cubic Na2Te in Fm-3m, at p = 3 GPa
functional: PBEsol
calculated energy band gap: 2.34 eV

zinc-blende CdS in F-43m
functional: HSE06@PBE
calculated minimum direct energy gap: 2.038 eV
lab value: band gap 2.42 eV (sphalerite, 298 K)

β-AlLi in Fd-3m, -3% strain applied along the [111] axis
functional: PBEsol
a-axis length: 6.269 Å
ρ: 1.830 g/cm3
average distance from each atom to its closest neighbor: 2.648 Å
minimum first-shell distance around Li: 2.636 Å
largest Li–ligand distance in the first coordination shell: 2.741 Å
⟨ε⊥⟩: 0.291 %
lab value: unstrained AlLi (δ, cubic, Fd-3m): density 1.725 g/cm³; unstrained AlLi (B32 (NaTl type), Fd-3m): a = 6.36 Å

cubic ordered K0.25Na0.75I in Pm-3m
functional: PBEsol
mh* (harmonic average over directions): 0.791 m₀
Hill-averaged shear modulus GH: 7.99 GPa
polycrystalline Young's modulus (Hill): 20.48 GPa
largest normal-mode wavenumber at the simulation cell's Brillouin-zone center: 155.0 1/cm
mixing energy relative to NaI and KI in the Fm-3m structure: 24.41 meV per atom
isotropic Poisson ratio (VRH): 0.281

tetragonal ordered In0.75Al0.25P in P-4m2
functional: r2SCAN
formation energy from the elements: -0.45 eV/atom

InGaAlN3 in P3m1, -1.6% biaxial strain in the (0001) plane
functional: PBEsol
a-axis length: 3.207 Å
c-axis length: 8.125 Å
ρ: 5.818 g/cm3
average distance from each atom to its closest neighbor: 1.933 Å
minimum first-shell distance around In: 2.070 Å
largest In–ligand distance in the first coordination shell: 2.166 Å

Al2PAs in R3m
functional: PBEsol
remark: without LO-TO splitting
highest-frequency Γ mode without LO–TO splitting: 439 1/cm

O3-NaCoO2 in R-3m
functional: PBEsol
remark: without LO-TO splitting
highest-frequency Γ mode without LO–TO splitting: 579 1/cm
lab value: highest zone-centre phonon 586 cm⁻¹ (powder, Raman scattering)

trigonal AlScYN3 in P3m1, (0001)-plane biaxial strain: -1%
functional: PBEsol
a-axis length: 3.148 Å
c-axis length: 7.736 Å
ρ: 5.074 g/cm3
average distance from each atom to its closest neighbor: 2.197 Å
minimum first-shell distance around N: 2.127 Å
largest N–ligand distance in the first coordination shell: 2.333 Å

α-MgH2
functional: r2SCAN
average volume per atom: 10.0 Å³/atom
lab value: volume 10.27 Å³/atom (diffraction)

rock salt YSe, (001)-plane biaxial strain: -2%
functional: PBEsol
bulk resistivity × MFP, basal plane: 9.998 10⁻¹⁶ Ω m²
(ρλ)_c: 10.49 10⁻¹⁶ Ω m²
ΔE vs. the undeformed cell: 15.18 meV per atom
mean in-plane normal stress in the tension-positive convention: -5.537 GPa

tetragonal Al2RhNi in P4/mmm
functional: MACE-MPA-0 (machine-learned potential)
Hill-averaged shear modulus GH: 77.27 GPa
polycrystalline Young's modulus (Hill): 203.6 GPa
elastic constant C11: 313.2 GPa
elastic constant C12: 81.98 GPa
elastic constant C13: 152.0 GPa
elastic constant C33: 280.0 GPa

NaCl-type NaBr, +2% strain applied along the [001] axis
functional: PBEsol
average volume per atom: 26.2 Å³/atom
lab value: unstrained NaBr (Fm-3m): volume 26.65 Å³/atom (305 K, diffraction)

fcc Ca
functional: LDA
average volume per atom: 38.0 Å³/atom
lab value: volume 43.63 Å³/atom (299 K, diffraction)

L12 Pd3Ag
functional: PBE
density of states N(E) averaged over approximately EF ± 0.4 eV: 0.972 states/eV per atom

2H-SnS2 in P-3m1, -2.25% uniaxial strain along [1-100], other dimensions held
functional: HSE06@PBE
calculated minimum direct energy gap: 2.699 eV
lab value: unstrained SnS2 (CdI2 type, P-3m1): smallest direct gap 2.88 eV (single crystal, forbidden direct transitions, optical absorption)